First-principles data

1. hexagonal-diamond Ge (space group P63/mmc): GGA-PBEsol cell volume per atom 22.8 Å3/atom; vs measured: Ge (Fd-3m): volume = 22.64 Å³/atom (298 K, diffraction)
2. Ni₆BSi₂ (space group P-62m), -0.8% biaxial strain in the (10-10) plane: GGA-PBE cell volume per atom 10.3 Å3/atom; vs measured: unstrained Ni6BSi2 (P-62m): volume = 10.38 Å³/atom (diffraction)
3. cubic LaAlO3 (space group Pm-3m), +1% uniaxial strain along [001]: WC cell volume per atom 10.9 Å3/atom; vs measured: unstrained LaAlO3 (Pm-3m): volume = 11.11 Å³/atom (diffraction)
4. KPb₂PF₂ (space group P-6m2), at 2 GPa: GGA-PBEsol cell volume per atom 21.1 Å3/atom
5. indium oxide (space group P3₁21), +0.5% biaxial strain in the (11-20) plane: MACE-MPA-0 (machine-learned potential) cell volume per atom 12.8 Å3/atom; vs measured: unstrained In2O3 (R-3c): volume = 12.61 Å³/atom (diffraction)
6. Hg5Se2Te3 (space group R3m): PET-OMat-S (machine-learned potential) cell volume per atom 34.5 Å3/atom
7. TiSiC₂ (space group R3m), -2% uniaxial strain along [0001]: PET-OMat-S (machine-learned potential) cell volume per atom 11.8 Å3/atom
8. Pt7NiGe2Si6 (space group Pm), +0.8% uniaxial strain along [100]: DFT-LDA cell volume per atom 14.7 Å3/atom
9. InNaO (space group P4/mmm), +1.2% biaxial strain in the (001) plane: PET-OMAD-S (machine-learned potential) cell volume per atom 17.1 Å3/atom
10. La₂CoTiS₆ (space group P4/mmm): MACE-MPA-0 (machine-learned potential) cell volume per atom 19.8 Å3/atom
11. Pt₂Ni₂GeSi₃ (space group Pm), +0.5% uniaxial strain along [010]: PET-OMat-S (machine-learned potential) cell volume per atom 14.1 Å3/atom
12. TiWCo₄ (space group F-43m), -2% uniaxial strain along [110]: MACE-MPA-0 (machine-learned potential) cell volume per atom 12.1 Å3/atom